Calculated properties

| crystal | symmetry | system | functional | remark | result | experimental value |
|---|---|---|---|---|---|---|
| PtSb (platinum antimonide) | P6$_{3}$/mmc, hexagonal | started as wurtzite | PET-MAD-S 1.6 (machine-learned potential) | - | formation energy per atom -0.2 eV per atom | - |
| W-Mo compound WMo | Cmmm, orthorhombic | +1.5% biaxial strain in the (010) plane | CHGNet 0.3.0 (machine-learned potential) | - | atomic volume 16 A^3/atom | - |
| TiSnS4 | P3m1 | at 2 GPa | HSE06 | - | calculated electronic band gap 0.9 eV | - |
| CoNi$_{3}$GeSi$_{3}$ | Pm, monoclinic | +2% biaxial strain in the (010) plane | GFN1-xTB (tight binding) | doubtful: it relaxed to a cell whose proportions differ from the given one's by over 8% | atomic volume 13 A^3/atom | - |
| zirconium(IV) silicate (ZrSiO$_{4}$) | P2$_{1}$, monoclinic | - | PBE | doubtful | harmonic mean of the directional hole effective masses 3.796 m₀ | - |
| V$_{2}$NbMoO$_{8}$ (vanadium niobium molybdenum oxide) | Pm, monoclinic | - | PBE | - | unit-cell parameter a 4.742 angstrom; unit-cell parameter b 2.932 angstrom; lattice parameter c 9.474 angstrom; volumetric mass density 5.279 g/cc; mean nearest-neighbour distance 1.940 angstrom; lattice parameter β (conventional cell) 90.06 degrees | - |
| HgCd3S2Se2 | P3m1 | on the lattice of HgZn3S2Se2 | PBEsol | - | calculated lowest direct band-gap energy E$_{dir}$ 0.402 eV | - |
| MgCdZn$_{3}$O$_{5}$ (magnesium cadmium zinc oxide) | R3m, rhombohedral | - | PBE | - | unit-cell parameter a 3.325 angstrom; lattice parameter c 41.34 angstrom; volumetric mass density 5.197 g/cc; mean nearest-neighbour distance 2.010 angstrom; minimum first-shell distance around Cd 2.179 angstrom; maximum distance from Cd to its first-shell neighbors 2.232 angstrom | - |
| HfWO$_{5}$ (hafnium tungsten oxide) | Pmn2$_{1}$, orthorhombic | at 16 GPa | r2SCAN | doubtful | harmonic mean of the directional hole effective masses 1.403 m₀ | - |
| B2 ruthenium monoaluminide | Pm-3m, cubic | - | PBEsol | - | formation energy per atom -0.6 eV per atom | formation enthalpy -124 kJ/mol (give or take 0.017, by direct synthesis calorimetry) |
| wurtzite magnesium monoxide | - | at 1.5 GPa | PW91 | - | atomic volume 11 A^3/atom | MgO (Fm-3m) at ambient pressure: volume 9.33 Å³/atom (diffraction) |
| potassium aluminium molybdate (KAlMo$_{2}$O$_{8}$) | P-3m1, trigonal | -2.4% biaxial strain in the (0001) plane | PBE | - | (0001) out-of-plane strain 2.364 % | - |
| InSbTe$_{3}$ | - | freestanding sheet, +2% uniaxial strain along a shortest lattice vector | PBE+D3 | doubtful | electron affinity χ 4.6 eV | - |
| Ag-Cu-Ni-Sn compound AgCu$_{4}$NiSn$_{2}$ | Amm2, orthorhombic | +1% biaxial strain in the (100) plane | PBE | - | mean density of states in a window of roughly ±0.2 eV centred on E$_{F}$ 0.390 states/eV per atom | - |
| Cs$_{3}$CoF$_{6}$ (cesium cobalt fluoride) | Fm-3m, cubic | - | r2SCAN+rVV10 | not the ground state | net spin moment 0.4 μ_B/atom | - |
| ThCu$_{2}$H$_{2}$ (thorium copper hydride) | P6/mmm, hexagonal | - | r2SCAN | - | lowest q = 0 optical phonon frequency ν$_{opt}$ (minus sign if imaginary) -106.5 cm^-1 | - |
| ScInYN3 | P-3m1 | - | r2SCAN | - | calculated lowest direct band-gap energy E$_{dir}$ 1.355 eV | - |
| Ni-Cu-Al compound NiCuAl$_{2}$ | P4/mmm, tetragonal | +0.5% biaxial strain in the (100) plane | PBE | - | mean density of states in a window of roughly ±0.2 eV centred on E$_{F}$ 0.227 states/eV per atom; mean magnitude of the group velocity on the Fermi surface 9.219 10⁵ m/s; strain energy 0.340 meV/atom; average in-plane stress (tensile positive) 0.896 GPa | - |
| SrMgO$_{2}$ (strontium magnesium oxide) | R-3m, rhombohedral | - | SevenNet-l3i5 (machine-learned potential) | - | atomic volume 13 A^3/atom | - |
| Cu$_{2}$AlGaO$_{4}$ (copper aluminum gallium oxide) | P312, trigonal | - | PBEsol | - | atomic volume 10 A^3/atom | - |
| Ta-W compound Ta$_{2}$W | Fmmm, orthorhombic | +1.5% uniaxial strain along [100] | PBEsol | - | calculated electronic band gap 0.0 eV | - |
| Cu-Zn compound CuZn$_{4}$ | C2/m, monoclinic | +1% uniaxial strain along [100] | PBE | - | mean density of states in a window of roughly ±0.2 eV centred on E$_{F}$ 0.180 states/eV per atom; applied uniaxial stress (σ > 0 for tension) 1.289 GPa | - |
| orthorhombic palladium monosilicide | - | - | WC | - | mean density of states in a window of roughly ±0.2 eV centred on E$_{F}$ 0.276 states/eV per atom | - |
| NbSi (niobium silicide) | Cmmm, orthorhombic | - | PET-OMAD-S (machine-learned potential) | without LO-TO splitting | highest phonon wavenumber at q = 0 (without LO–TO splitting) 396 cm^-1 | - |
| TiTaSi$_{2}$ (titanium tantalum silicide) | P-6m2, hexagonal | - | revPBE | - | calculated electronic band gap 0.0 eV | - |
| ZnPbO$_{2}$ (zinc lead oxide) | P4mm, tetragonal | +2% uniaxial strain along [100] | rev-vdW-DF2 | - | lattice parameter c 4.068 angstrom; volumetric mass density 7.730 g/cc; mean nearest-neighbour distance 2.113 angstrom; minimum first-shell distance around O 2.007 angstrom; maximum distance from O to its first-shell neighbors 2.064 angstrom; mean ε$_{trans}$ -1.005 % | - |
| GeSi3 | P2/m | -2.4% biaxial strain in the (100) plane | SevenNet-0 (machine-learned potential) | - | strain energy 12.43 meV/atom; average in-plane stress (tensile positive) -3.993 GPa | - |
| Si5GeN8 | Cc | - | HSE06@PBE | - | calculated lowest direct band-gap energy E$_{dir}$ 5.880 eV | - |
| HfSnSe$_{4}$ (hafnium tin selenide) | - | freestanding sheet | PBEsol | - | work function Φ 5.8 eV | - |
| Ti-Ga compound TiGa$_{3}$ | Pm-3m, cubic | - | SCAN | - | atomic volume 15 A^3/atom | TiGa3 (I4/mmm): volume 15.67 Å³/atom (diffraction) |
| Zr2WMoS8 | P3m1 | +0.75% uniaxial strain along [1-100] | PBE+D3(BJ) | doubtful | mean density of states in a window of roughly ±0.4 eV centred on E$_{F}$ 0.157 states/eV per atom | - |
| La$_{6}$ZnInC$_{2}$ (lanthanum zinc indium carbide) | P4/mmm, tetragonal | - | AM05 | - | atomic volume 27 A^3/atom | - |